DFT results

Formula, Space group, Case, measured, Method, Remark, Mean atomic volume [A^3/atom]
CsCl-type LiAg, Pm-3m, +2% uniaxial strain along [110], unstrained LiAg (Pm-3m): volume = 15.90 Å³/atom (diffraction), DFT (PBEsol), -, 15
CuCo2BiO4, C2/m, at 5 GPa, -, MACE-MPA-0 (machine-learned potential), -, 12
Gd₂O₃, No. 115, -, Gd2O3 (Ia-3): volume = 15.70 Å³/atom (diffraction), DFT (PBEsol), -, 16
Pd2Si, P-62m, -2.4% uniaxial strain along [1-100], unstrained Pd2Si (P-62m): volume = 13.94 Å³/atom (diffraction), PET-MAD-S 1.6 (machine-learned potential), -, 14
AlMn₂Sb, No. 4, +1% [001] uniaxial strain, -, DFT (PBE), -, 15
Sn2GeSi, C2/m, +4.5% biaxial strain in the (100) plane, -, PW91, -, 31
CdHgZn3S5, R3m, -0.8% biaxial strain in the (0001) plane, -, r2SCAN meta-GGA, -, 22
GaInCu₂O₄, No. 58, (100) plane strained biaxially by +2%, -, DFT (PBE), -, 13
SbNbO₄, No. 187, -, SbNbO4 (Pna21): volume = 13.47 Å³/atom (diffraction), PBE+D3(BJ), -, 13
Mo₃WS₈, No. 44, (010) plane strained biaxially by -1%, -, optB88-vdW, -, 18
AgBS₂, No. 122, -, -, PET-OMAD-S (machine-learned potential), -, 16
TlNb4O5F, P4/mmm, -, -, SevenNet-l3i5 (machine-learned potential), -, 14
24R-SiC, -, -, "volume = 10.37 Å³/atom (24-layer polytype, diffraction)", rev-vdW-DF2, -, 10
Si₅C₃Ge₂, No. 8, +2.4% [001] uniaxial strain, -, GFN1-xTB (tight binding), doubtful: this method may have relaxed the cell to another structure than the given one, 15
HfSi₃O₈, No. 156, -, -, r2SCAN meta-GGA, -, 20
rock-salt GeSe, -, (001) plane strained biaxially by +3%, unstrained GeSe (Pnma): volume = 22.91 Å³/atom (diffraction), MS2, -, 23